DFT results

| Crystal | Symmetry | expt. | Functional | Mean atomic volume [Å3/atom] |
|---|---|---|---|---|
| B2 KCl | Pm-3m | KCl (Fm-3m): volume 31.08 Å³/atom (298 K, diffraction) | PET-OMAD-S (machine-learned potential) | 26 |
| Ge3Si3N8 | Pm, no. 6 | - | PET-OMat-S (machine-learned potential) | 12 |